DFT results

CdPtCl6 in R-3m by PET-MAD-S 1.6+D3(BJ) (machine-learned potential) -> lowest optical phonon at the zone centre (negative if imaginary) -44.80 cm⁻¹
tetragonal intermetallic CoCuAl2 in P4/mmm, -0.75% uniaxial strain along [100] by DFT (PBE) -> lattice constant c 6.004 Å, density 5.871 g/cm³, mean distance to the nearest neighbour 2.503 Å, shortest distance from Al to its first shell of neighbours 2.474 Å, longest distance from Al to its first shell of neighbours 3.202 Å, mean transverse strain 0.281 %
B2 AgZn, +2% biaxial strain in the (001) plane by DFT (PBE) -> calculated band gap 0.00 eV [observed: unstrained AgZn (phase not stated): band gap 0 eV (metallic, no gap)]
hexagonal magnesium indium oxide (Mg2In2O5) in P63/mmc by MACE-MPA-0 (machine-learned potential) -> shear modulus (Hill average) 41.86 GPa, Young's modulus (Hill average) 112.7 GPa, elastic constant C11 192.4 GPa, elastic constant C12 133.9 GPa, elastic constant C13 68.54 GPa, elastic constant C33 186.4 GPa
hexagonal zirconium molybdenum nitride (ZrMoN2) in P-6m2, +1% biaxial strain in the (0001) plane by DFT (PBE) -> volume 11.5 Å³/atom
Sc4GaN5 in C2/m, -2% biaxial strain in the (100) plane by DFT (PBE) -> lattice constant a 10.48 Å, lattice constant b 3.103 Å, lattice constant c 7.583 Å, density 4.861 g/cm³, mean distance to the nearest neighbour 2.182 Å, shortest distance from Ga to its first shell of neighbours 2.152 Å
orthorhombic intermetallic PdPt2Ni in Pmmm by SevenNet-l3i5 (machine-learned potential) -> lowest optical phonon at the zone centre (negative if imaginary) 75.78 cm⁻¹
monoclinic AsTaCl8 in P2 by PBE+D3(BJ) -> volume 27.3 Å³/atom
hexagonal scandium rhenium germanide (ScRe6Ge6) in P6/mmm by DFT (PBEsol) -> calculated band gap 0.00 eV
monoclinic ordered Hf1.5Zr0.5TaN3 in C2 by PET-OMAD-S (machine-learned potential) -> formation energy -1.72 eV/atom
YIr2Si2 in I4/mmm by DFT (PBEsol) -> volume 16.2 Å³/atom [observed: YIr2Si2 (P4/nmm): volume 16.12 Å³/atom (293 K, diffraction)]
hexagonal Al2PCl in P-6m2 by PBE0@PBE -> calculated band gap 2.06 eV
cubic barium tantalum oxide (BaTaO3) in Pm-3m by DFT (PBEsol) -> volume 13.6 Å³/atom
LiBiTi2O6 in P4/mmm by MACE-MPA-0 (machine-learned potential) (remark: without LO-TO splitting) -> highest zone-center phonon 785 cm-1
tetragonal ordered Mg0.5Zn0.5O in P4/mmm, +1.5% biaxial strain in the (001) plane, other dimensions held by DFT (LDA) -> calculated smallest direct gap 2.584 eV [observed: Mg0.5Zn0.5O (alloy, P63mc): band gap 4.5 eV (film)]
cubic Al4P3N in P-43m by PBE+D3 (remark: without LO-TO splitting) -> highest zone-center phonon 514 cm-1
monoclinic ScAlSi2O7 in C2 by PBE0 -> calculated smallest direct gap 7.483 eV
PbHfSi2O8 in Imm2 by DFT (r2SCAN) -> formation energy -2.48 eV/atom
tetragonal ordered Hf0.5Ti0.5O2 in P-4m2, on the lattice of HfSnO4 by DFT (PBE) (remark: doubtful) -> electron effective mass 1.17 m_e
orthorhombic potassium manganese fluoride (KMnF3) in Imma by DFT (r2SCAN) -> magnetic moment 0.00 μB/atom
monoclinic In5AlN3Sb3 in Pm by DFT (r2SCAN) -> density of states within about 0.4 eV of the Fermi level 0.190 states/eV per atom
tetragonal yttrium lutetium aluminum oxide (YLuAl2O6) in I-42m by MACE-MPA-0 (machine-learned potential) (remark: without LO-TO splitting) -> highest zone-center phonon 788 cm-1
aluminum chloride (AlCl3), sheet, +2% biaxial strain in its plane by DFT (PBEsol) -> lowest optical phonon at the zone centre (negative if imaginary) 105.6 cm⁻¹
Ge, sheet by DFT (PBE) -> density of states within about 0.2 eV of the Fermi level 0.135 states/eV per atom
ZrSe2 in Fm-3m by rVV10 -> density of states within about 0.2 eV of the Fermi level 0.651 states/eV per atom, mean Fermi velocity 2.627 10⁵ m/s, energy relative to the P21/c structure 225.3 meV/atom
zinc-blende FeN in F-43m, +1.5% biaxial strain in the (001) plane, other dimensions held by PET-OMat-S (machine-learned potential) -> lowest optical phonon at the zone centre (negative if imaginary) 577.9 cm⁻¹
trigonal vanadium sulfide (VS2) in P-3m1 by rev-vdW-DF2 -> density of states within about 0.2 eV of the Fermi level 0.726 states/eV per atom, mean Fermi velocity 3.160 10⁵ m/s, shear modulus (Hill average) 37.93 GPa, Young's modulus (Hill average) 91.05 GPa, elastic constant C11 183.4 GPa, elastic constant C12 31.26 GPa
BP in P-6m2, -1% biaxial strain in the (0001) plane by DFT (LDA) -> lowest optical phonon at the zone centre (negative if imaginary) 41.02 cm⁻¹
SiGe3O8 in C2 by DFT (LDA) -> calculated smallest direct gap 3.660 eV
trigonal In6PAs3Sb2 in P3m1 by DFT (PBEsol) (remark: doubtful: it includes the strain energy of another functional's geometry) -> formation energy -0.04 eV/atom
Re2Pb in I4/mmm by DFT (PBEsol) (remark: doubtful: the cell is unstable against strain in DFT) -> elastic constant C11 312.4 GPa, elastic constant C12 87.16 GPa, elastic constant C13 48.31 GPa, elastic constant C33 151.6 GPa, elastic constant C44 -45.14 GPa
cubic double perovskite Sr2CrReO6 by DFT (r2SCAN) (remark: doubtful) -> magnetic moment 0.10 μB/atom [observed: Sr2CrReO6 (Fm-3m): saturation moment per atom 0.129 μB (film, magnetometry)]